Computed values

1. EuGa2Se4 (space group Fddd): optB88-vdW heat of formation -1.05 eV/atom
2. Pd2TiIn (space group Fm-3m): HSE06+D3 lattice parameter a 6.294 Å; vs experiment: a = 6.365 Å